Calculated properties

Q: What does DFT (PBE) give for a Se_N center (next to 6 Sc) in Sc5AlN6 (C2/m) (1 in every 12 substituted)?
A: The computed maximum bandgap in the neighbourhood of the Fermi energy is 0.227 eV and the computed electronic gap between occupied and empty levels is 0.000 eV.

Task: estimate the DFT (PBE) result for a neutral O_i center in ilmenite-type MnNiO3 (supercell size: 40 atoms).
Answer: computed maximum bandgap in the neighbourhood of the Fermi energy 0.656 eV and computed electronic gap between occupied and empty levels 0.656 eV
When MnNiO3 (rhombohedral, R-3) is measured, the band gap is 2.2 eV (nanostructure, UV-visible absorption).

Q: What does HSEsol give for Ta substituting for Zr (site 1 of 2) in a sheet of Zr2N2ClBr (1 in 8)?
A: The computed maximum bandgap in the neighbourhood of the Fermi energy is 2.300 eV and the computed electronic gap between occupied and empty levels is 0.000 eV.

Q: What does hybrid DFT (HSE06) give for Mg2HgZnO4 (Amm2)?
A: The computed maximum bandgap in the neighbourhood of the Fermi energy is 2.022 eV and the computed electronic gap between occupied and empty levels is 2.022 eV.

Q: What does DFT (PBE) give for an As_Bi center in a sheet of BiSbSe3 (1 in every 7 substituted)?
A: The computed maximum bandgap in the neighbourhood of the Fermi energy is 0.718 eV and the computed electronic gap between occupied and empty levels is 0.718 eV.

Task: estimate the PBE+D3 result for a neutral Ge_Sn center in SnGeO4 (Pnc2) (supercell size: 24 atoms).
Answer: computed maximum bandgap in the neighbourhood of the Fermi energy 1.077 eV and computed electronic gap between occupied and empty levels 1.077 eV

Task: estimate the PBEsol0 result for ZnAl2Se4 (Ama2).
Answer: computed maximum bandgap in the neighbourhood of the Fermi energy 3.177 eV and computed electronic gap between occupied and empty levels 3.177 eV
When ZnAl2Se4 (I-4) is measured, the band gap is 3.52 eV (13 K, optical energy gap).

Task: estimate the PBE0@PBE result for a Sn_Ge center in GeSiO4 (Cmmm) (1 in every 4 substituted).
Answer: computed maximum bandgap in the neighbourhood of the Fermi energy 5.085 eV and computed electronic gap between occupied and empty levels 5.085 eV

Task: estimate the PBE+U result for a N_O center (4-fold site) in LiMnVO4 (Cmcm) (x_N = 4.17%) (remark: not the ground state).
Answer: computed maximum bandgap in the neighbourhood of the Fermi energy 1.237 eV and computed electronic gap between occupied and empty levels 0.621 eV

Task: estimate the PBE+D3(BJ) result for a neutral Ga vacancy (site 1 of 2) in γ-GaSe (R3m) (under -1% of biaxial strain in the (0001) plane, 28-atom cell).
Answer: computed maximum bandgap in the neighbourhood of the Fermi energy 0.657 eV and computed electronic gap between occupied and empty levels 0.000 eV
When undoped GaSe (R3m) is measured, the band gap is 2.1 eV (Photoluminescence).

Task: estimate the DFT (r2SCAN) result for a Bi_Mg center in MgIn2HfO6 (P-3m1) (1 in every 4 substituted).
Answer: computed maximum bandgap in the neighbourhood of the Fermi energy 1.038 eV and computed electronic gap between occupied and empty levels 0.000 eV

Task: estimate the HSE03 result for a neutral V_Bi center (site 1 of 2) in Bi4S3Te3 (P-1) (supercell size: 30 atoms) (remark: doubtful).
Answer: computed maximum bandgap in the neighbourhood of the Fermi energy 0.344 eV
In experiments on undoped Bi2Te1.5S1.5 (alloy, R-3m), the band gap is 0.2 eV (ARPES at 10-80 K).

Task: estimate the HSE03 result for 2H-MoSe2 (P63/mmc) (under +3% of biaxial strain in the (0001) plane) (remark: doubtful: the step to a band edge, which was taken from another method's bands, may not hold here).
Answer: computed maximum bandgap in the neighbourhood of the Fermi energy 0.950 eV and computed electronic gap between occupied and empty levels 0.950 eV
When unstrained MoSe2 (P63/mmc) is measured, the band gap is 1.09 eV (indirect).

Task: estimate the PBE+U result for Bi substituting for Ti in cubic SrTiO3 (Pm-3m) (1 in 8) (remark: doubtful).
Answer: computed maximum bandgap in the neighbourhood of the Fermi energy 0.222 eV
When undoped SrTiO3 (Pm-3m) is measured, the band gap is 3.2 eV (powder, photoelectrochemical photocurrent spectrum).

Task: estimate the hybrid DFT (HSE06) result for CdSnO3 (R32).
Answer: computed maximum bandgap in the neighbourhood of the Fermi energy 2.064 eV and computed electronic gap between occupied and empty levels 2.064 eV
Experimentally, CdSnO3 (Pnma) has a band gap of 3.0 eV (powder).

Task: estimate the hybrid DFT (HSE06) result for GeSi2N4 (P21/m).
Answer: computed maximum bandgap in the neighbourhood of the Fermi energy 5.079 eV and computed electronic gap between occupied and empty levels 5.079 eV

Task: estimate the DFT (r2SCAN) result for an In_Si center in 2H-SiC (1 in every 18 substituted) (remark: doubtful: the moment doesn't fit the electron count, so bands are partly filled on this k-mesh).
Answer: computed maximum bandgap in the neighbourhood of the Fermi energy 2.449 eV and computed electronic gap between occupied and empty levels 0.000 eV
Experimentally, undoped SiC (2H, P63mc) has a band gap of 3.3 eV (298 K, indirect, approximate).

Q: What does hybrid DFT (HSE06) give for Y2Sc2InN5 (I4/mmm)?
A: The computed maximum bandgap in the neighbourhood of the Fermi energy is 1.279 eV and the computed electronic gap between occupied and empty levels is 1.279 eV.

Q: What does hybrid DFT (HSE06) give for a C_N center (next to 3 Al and 3 Sc) in Sc2AlN3 (P-3m1) (1 in every 12 substituted)?
A: The computed maximum bandgap in the neighbourhood of the Fermi energy is 0.982 eV and the computed electronic gap between occupied and empty levels is 0.000 eV.

Task: estimate the DFT-LDA result for a neutral O vacancy (site 4 of 5) in Sc2TiSiO7 (Cm) (33-atom cell).
Answer: computed maximum bandgap in the neighbourhood of the Fermi energy 2.778 eV and computed electronic gap between occupied and empty levels 0.954 eV

Q: What does hybrid DFT (HSE06) give for TiSi5C6 (P3m1)?
A: The computed maximum bandgap in the neighbourhood of the Fermi energy is 1.771 eV and the computed electronic gap between occupied and empty levels is 1.771 eV.

Q: What does DFT (r2SCAN) give for a 2D form of InSb3Te6?
A: The computed maximum bandgap in the neighbourhood of the Fermi energy is 0.374 eV and the computed electronic gap between occupied and empty levels is 0.374 eV.

Q: What does SCAN give for a neutral V_N center (site 1 of 3) in Sc3InN4 (Pmmm) (supercell size: 32 atoms)?
A: The computed maximum bandgap in the neighbourhood of the Fermi energy is 0.347 eV and the computed electronic gap between occupied and empty levels is 0.000 eV.

Q: What does HSEsol give for a neutral V_O center in H2MnO2 (C2/m) (supercell size: 30 atoms)?
A: The computed maximum bandgap in the neighbourhood of the Fermi energy is 3.562 eV, the computed electronic gap between occupied and empty levels is 3.562 eV, the total magnetization of the cell is 0.000 μB and the largest atomic spin magnetic moment is 4.589 μB.